DFT results

HSE gives tetragonal Mg1 P2 Pb1 (I-42d, #122) (uniaxially strained by +2.4% along [001]) a V/N of 26.4 Å3/atom.
HSE gives CSi5 (R32) (+1% biaxial strain in the (0001) plane) a V/N of 16.4 Å3/atom.
BEEF-vdW predicts that orthorhombic Ni5 Pd5 Ta2 (Pmmm, #47) has a V/N of 14.0 Å3/atom.
r²SCAN predicts that monoclinic N8 Si5 Sn1 (Pm, #6) has a V/N of 11.3 Å3/atom.
PET-MAD-S 1.6 (machine-learned potential) predicts that tetragonal La2 Mg1 (I4/mmm, #139) (under 6 GPa pressure) (remark: doubtful: it relaxed to a cell whose proportions differ from the given one's by over 8%) has a V/N of 27.5 Å3/atom.
r²SCAN gives orthorhombic B2 Cr1 V1 (Amm2, #38) a V/N of 8.6 Å3/atom.
GGA-PBEsol predicts that Ti2CrN3 (I4/mmm) has a V/N of 9.0 Å3/atom.
GGA-PBEsol gives Sb2O3 (P63mc) (at 12 GPa) a V/N of 12.4 Å3/atom. Measurements on Sb2O3 (Fd-3m) at ambient pressure find a volume of 17.34 Å³/atom (diffraction).
MS-PBEl predicts that rhombohedral Bi1 In1 Te3 (R3m, #160) has a V/N of 31.3 Å3/atom.
GGA-PBEsol predicts that KO3I (P21/m) has a V/N of 18.9 Å3/atom. When KO3I (P1) is measured, the volume is 17.76 Å³/atom (diffraction).
GGA-PBEsol predicts that hexagonal Ga3 Gd1 Pd2 (P6/mmm, #191) has a V/N of 17.1 Å3/atom.
r²SCAN predicts that Ti6In2N (P-3m1) has a V/N of 16.2 Å3/atom.
HSE predicts that ScBiO4 (Cmmm) (-0.5% biaxial strain in the (010) plane) has a V/N of 12.7 Å3/atom.
r²SCAN predicts that tetragonal Mn1 Mo1 Ni2 Ti4 (P4/mmm, #123) has a V/N of 13.9 Å3/atom.
r2SCAN+SOC gives fluorite-type PtSn₂ (under biaxial strain of -1.5% in the (111) plane) a V/N of 22.4 Å3/atom. As measured, unstrained PtSn2 (Fm-3m) has a volume of 22.25 Å³/atom (diffraction).
PET-OMAD-S (machine-learned potential) gives rhombohedral Al1 Ga1 In3 N5 (R3m, #160) (uniaxially strained by -2.25% along [11-20]) a V/N of 13.5 Å3/atom.
HSE gives tetragonal Ag1 As1 Na2 S4 (I-4, #82) a V/N of 23.5 Å3/atom.
vdW-DF-C09 predicts that NiTi2Te4 (C2/m) has a V/N of 22.5 Å3/atom.
HSE predicts that monoclinic Al1 As5 In4 (Cm, #8) (under biaxial strain of +0.75% in the (100) plane) has a V/N of 27.4 Å3/atom.
GAM predicts that tetragonal Ag4 Ba2 Pb1 Sn3 (P-4m2, #115) has a V/N of 30.5 Å3/atom.
rigid-ion Morse (force field) gives zinc aluminate spinel a V/N of 9.3 Å3/atom. Experiment gives it a volume of 9.44 Å³/atom (diffraction).
r2SCAN+rVV10 predicts that trigonal S8 Sn1 Ti2 Zr1 (P3m1, #156) has a V/N of 21.4 Å3/atom.
PET-OMat-S (machine-learned potential) gives hexagonal C3 In3 Y1 (P6₃/mmc, #194) a V/N of 16.6 Å3/atom.
WC predicts that scheelite-type calcium tungstate has a V/N of 12.8 Å3/atom. As measured, CaWO4 (I41/a) has a volume of 13.03 Å³/atom (diffraction).